Within DFT (PBEsol), rhombohedral PbSiGe2(11-20) [R3m] (6.2 Å slab) is found to have a surface energy of 0.66 J/m².
A neutral missing carbon atom (site 3 of 6) in trigonal SnSi5C6 [P3m1] (48-atom cell, μ_i = μ_i(pure element)) was studied in DFT (PBEsol), where its defect formation energy equals 3.72 eV.
Within PBE+D3(BJ), monoclinic ordered Hf0.5Zr0.5SeTe [Pm] (remark: doubtful: the k-mesh, or the interpolation on it, may be too coarse) is found to have a density of states within about 0.2 eV of the Fermi level of 0.219 states/eV per atom.
Within DFT (PBEsol), the (100) face of orthorhombic tungsten diphosphide (WP2) [Cmc21] (9.5 Å slab) is found to have a mean distance to the nearest neighbour of 2.269 Å, a distance between the film's outermost nuclei of 8.133 Å and a shortest distance between two atoms of 2.166 Å.
A neutral missing aluminum atom in orthorhombic ordered In0.6Al0.4P [Imm2] (30-atom cell, μ_i = μ_i(pure element)) was studied in SevenNet-0+D3(BJ) (machine-learned potential), where its defect formation energy equals 3.46 eV.
rhombohedral ZrHfCN(11-20) [R3m] (9.7 Å slab) was studied in DFT (PBEsol), where its work function equals 3.25 eV.
Within rev-vdW-DF2, SnGeSb4Te8 [C2/m] is found to have a lattice constant a of 27.52 Å, a lattice constant b of 4.329 Å, a lattice constant c of 7.519 Å, a density of 6.329 g/cm³, a mean distance to the nearest neighbour of 3.031 Å and a β of the conventional cell of 95.40 °.
rock-salt niobium monocarbide(001) (11.2 Å slab) was studied in DFT (PBE), where its mean distance to the nearest neighbour equals 2.186 Å, its distance between the film's outermost nuclei equals 9.066 Å and its shortest distance between two atoms equals 2.102 Å.
rhombohedral AlGaO3(11-20) [R3c] (4.9 Å slab) was studied in DFT-LDA, where its electron affinity equals 4.98 eV.
cubic ordered PbSe0.25S0.75 [Pm-3m] was studied in PET-OMAD-S (machine-learned potential), where its shear modulus (Hill average) equals 24.62 GPa, its Young's modulus (Hill average) equals 63.99 GPa, its energy of mixing from PbS and PbSe in the Fm-3m structure equals 8.498 meV/atom, its Poisson's ratio (Hill average) equals 0.300, its longitudinal speed of sound in a polycrystal equals 3.304 km/s and its transverse speed of sound in a polycrystal equals 1.767 km/s.
S substituting for N (site 1 of 2) in beta-Ge3N4 [P63/m] (1 in 16) was studied in WC (remark: doubtful: it includes the strain energy of another functional's geometry), where its substitution energy equals 2.62 eV.
Within DFT (PBEsol), rhombohedral ordered Cd0.5Hg0.5Se0.5Te0.5(11-20) [R3m] (6.7 Å slab) is found to have a mean distance to the nearest neighbour of 2.652 Å, a distance between the film's outermost nuclei of 5.049 Å and a shortest distance between two atoms of 2.588 Å.
cubic calcium titanium oxide [Pm-3m] was studied in PET-OMat-S (machine-learned potential), where its volume equals 11.8 Å³ per atom. Measurements on CaTiO3 (Pnma) find a volume of 11.17 Å³/atom (298 K, diffraction).
A phosphorus substitutional on germanium in cubic Si4Ge3C [P-43m] (substitution level 1/24) was studied in GFN1-xTB (tight binding), where its density of states within about 0.4 eV of the Fermi level equals 0.132 states/eV per atom.
rhombohedral TaZrC2(10-10) [R-3m] (3.7 Å slab) was studied in DFT (PBE), where its work function equals 3.16 eV.
A (110)-oriented slab of ordered Ta0.5Nb0.5C (≈11-Å-thick layer, film plane {100} in the underlying cubic frame, outermost Nb exchanged for W) was studied in PW91, where its work function equals 3.75 eV.
Within HSE06@PBE, the (010) face of orthorhombic yttrium niobate (YNbO4) [Imm2] (6.6 Å slab) is found to have an electron affinity of 2.33 eV.
A neutral missing aluminum atom (site 1 of 4) in orthorhombic Al5Nb3 [Pmmm] (32 atoms/cell) was studied in DFT (PBE), where its density of states within about 0.4 eV of the Fermi level equals 0.519 states/eV per atom.
Within MACE-MPA-0 (machine-learned potential), tetragonal Al2NiNb [I-4m2] is found to have an energy of formation of -0.30 eV per atom.
Within r2SCAN meta-GGA, a neutral missing aluminum atom in orthorhombic Ga2AlN3 [Imm2] (30 atoms/cell) is found to have a net spin moment of the cell of 3 μB and a largest spin moment on one atom of 0.503 μB.
A tin substitutional on arsenic in rhombohedral ordered In0.5Ga0.5As0.5Sb0.5 [R3m] (25% Sn doping) was studied in DFT (PBE), where its lattice constant a equals 4.432 Å, its lattice constant c equals 21.67 Å, its mean distance from the doped site to its 4 nearest neighbours equals 2.735 Å and its change in volume per atom equals 3.000 %.
orthorhombic Fe4Sr2P3Br3 [Amm2] was studied in DFT (PBEsol), where its energy of formation equals -0.61 eV per atom.
monoclinic ordered In0.25Al0.75As [Cc] was studied in PBE+D3(BJ) (remark: doubtful: it includes the strain energy of another functional's geometry), where its energy of formation equals -0.34 eV per atom.
Zn substituting for Al (site 3 of 6) in Al2PAs [P3m1] (1 in 24) was studied in r2SCAN meta-GGA, where its lattice constant a equals 3.926 Å, its lattice constant c equals 19.48 Å, its mean distance from the doped site to its 4 nearest neighbours equals 2.427 Å and its change in volume per atom equals -0.142 %.
rock-salt sodium fluoride(001) (6.8 Å slab) was studied in DFT-LDA, where its ionization potential equals 7.17 eV.
Within HSE06+D3(BJ), neutral nitrogen on the aluminum site in a sheet of aluminum nitride (AlN) (32 atoms/cell) (remark: doubtful: the k-mesh, or the interpolation on it, may be too coarse) is found to have an electron affinity of 2.49 eV.
The (010) surface of PtNiGe2 [P21/m] (5.5 Å film) was studied in SevenNet-l3i5 (machine-learned potential), where its surface energy equals 0.96 J/m².
Within LAK, a lead substitutional on gallium in wurtzite gallium(III) nitride [P63mc] (substitution level 1/18) (remark: doubtful: it includes the strain energy of another functional's geometry) is found to have a substitution energy of 4.73 eV.
WMoGe2Si2 [Amm2] was studied in r2SCAN meta-GGA, where its density of states within about 0.4 eV of the Fermi level equals 0.145 states/eV per atom.
tetragonal ZrSi5N8 [I-4] was studied in DFT (PBE), where its lattice constant a equals 6.717 Å and its lattice constant c equals 6.658 Å.
orthorhombic Ti2N2O(010) [Cmc21] (12.1 Å slab) was studied in DFT (PBE), where its surface energy equals 1.31 J/m².
Within DFT (PBE), cubic Sn4Ge3C [P-43m] is found to have a volume of 26.2 Å³ per atom.